{"formula": "Mn₂Na₂Si₂O₇", "sg": "Ama2, #40", "xc": "PBE+U", "average volume per atom [A^3/atom]": 14, "lab value": "Mn2Na2Si2O7 (P21/c): volume = 12.86 Å³/atom (diffraction)"}
{"formula": "CsCl-type YMg", "case": "started as CsCl type", "xc": "DFT (r2SCAN)", "bulk modulus [GPa]": 44, "lab value": "bulk modulus = 42 GPa (Voigt average from measured stiffnesses)"}
{"formula": "B₄SbP₃", "sg": "P4̄3m, #215", "case": "+1% biaxial strain in the (110) plane", "xc": "PET-OMat-S (machine-learned potential)", "E_strain [meV/atom]": 2.730, "avg. in-plane stress (+ = tension) [GPa]": 3.239}
{"formula": "rutile (titanium(IV) oxide)", "case": "-1.5% biaxial strain in the (001) plane", "xc": "DFT (PBE)", "remark": "doubtful", "me* [mₑ]": 0.87, "lab value": "unstrained TiO2 (anatase, I41/amd): electron mass = 1 m_e (smallest effective mass, slightly oxygen-deficient)"}
{"formula": "Ge₂PBr", "case": "ultrathin sheet, +2% biaxial strain in its plane", "xc": "DFT (LDA)", "E_strain [meV/atom]": 4.827, "average in-plane stress σ2D (+ tensile, − compressive) [N/m]": 1.816}
{"formula": "Zr₂HfCN₂", "sg": "C2/m, #12", "xc": "DFT (PBE)", "remark": "doubtful: it includes the strain energy of another functional's geometry", "formation energy [eV/atom]": -1.5}
{"formula": "ordered Sn₀.₃₇₅Si₀.₆₂₅", "sg": "C2/c, #15", "case": "-1.2% uniaxial strain along [100]", "xc": "PET-OMat-S (machine-learned potential)", "average volume per atom [A^3/atom]": 25}
{"formula": "MgGeO₂", "sg": "P4mm, #99", "xc": "rev-vdW-DF2", "remark": "doubtful", "unit-cell parameter c [angstrom]": 4.415}
{"formula": "In₄PO₄I", "sg": "C2/m, #12", "xc": "DFT (LDA)", "remark": "doubtful: the average over energy may be far from the value at the Fermi level itself, and can even change the other way", "density of states N(E) averaged over approximately EF ± 0.2 eV [states/eV per atom]": 0.352}
{"formula": "Pb₇Si", "sg": "P3m1, #156", "xc": "DFT (r2SCAN)", "average volume per atom [A^3/atom]": 39}
{"formula": "LuScO₃", "sg": "R3̄, #148", "xc": "DFT (r2SCAN)", "average volume per atom [A^3/atom]": 13}
{"formula": "V₂Ni₂MgO₈", "sg": "P2₁/c, #14", "xc": "PBE+U", "average volume per atom [A^3/atom]": 14}
{"formula": "V₆CN₅", "sg": "P2/m, #10", "case": "+2% biaxial strain in the (001) plane", "xc": "optB86b-vdW", "density of states N(E) averaged over approximately EF ± 0.4 eV [states/eV per atom]": 0.851}
{"formula": "B1 lithium chloride", "case": "at 1.5 GPa", "xc": "GLLB-SC", "remark": "doubtful", "me* [mₑ]": 0.49}
{"formula": "HfGeO4", "sg": "Pmn21", "xc": "HSE06@PBE", "calculated smallest valence-to-conduction band gap at the same k-point [eV]": 3.546}
{"formula": "MoS₂ (moly disulfide)", "case": "ultrathin sheet, +3% uniaxial strain along a shortest lattice vector", "xc": "DFT (PBEsol)", "harmonic average of the effective mass of holes over crystal directions [mₑ]": 2.204, "E_strain [meV/atom]": 10.11, "uniaxial stress as force per unit width (positive for tension) [N/m]": 3.631}
{"formula": "Ir₃CoHf₂Si₄", "sg": "C222, #21", "xc": "MACE-MPA-0 (machine-learned potential)", "formation energy [eV/atom]": -0.8}
{"formula": "tetragonal barium dioxide", "xc": "DFT (r2SCAN)", "c33 [GPa]": 141.7, "c44 [GPa]": 31.27, "Poisson's ratio (Voigt–Reuss–Hill average)": 0.280, "longitudinal acoustic velocity (polycrystalline average) [km s⁻¹]": 4.809, "isotropic aggregate VS [km s⁻¹]": 2.659, "Debye temperature ΘD from the average sound velocity [K]": 345.8}
{"formula": "Sn₂NiPt", "sg": "P3̄m1, #164", "xc": "DFT (PBE)", "density of states N(E) averaged over approximately EF ± 0.2 eV [states/eV per atom]": 0.454, "average band velocity magnitude at EF [10⁵ m/s]": 8.041, "isotropic shear modulus μ (Hill approximation) [GPa]": 46.12, "Young's modulus E in the Hill approximation [GPa]": 122.3, "c11 [GPa]": 157.5, "c12 [GPa]": 100.6}
{"formula": "ordered AlAs₀.₅Sb₀.₅", "sg": "P3m1, #156", "xc": "DFT (PBE)", "average volume per atom [A^3/atom]": 27}
{"formula": "In₃PNSb", "sg": "Imm2, #44", "xc": "DFT (LDA)", "density of states N(E) averaged over approximately EF ± 0.2 eV [states/eV per atom]": 0.255}
{"formula": "ordered Hf₀.₅Zr₀.₅O₂", "sg": "P4̄m2, #115", "case": "at 2 GPa", "xc": "DFT (r2SCAN)", "me* [mₑ]": 0.89}
{"formula": "AlGa₂InO₆", "sg": "R3, #146", "xc": "DFT (r2SCAN)", "calculated smallest valence-to-conduction band gap at the same k-point [eV]": 3.197}
{"formula": "alpha-caustic soda", "sg": "Cmcm, #63", "case": "-1.5% uniaxial strain along [100]", "xc": "HSEsol", "calculated smallest valence-to-conduction band gap at the same k-point [eV]": 4.449}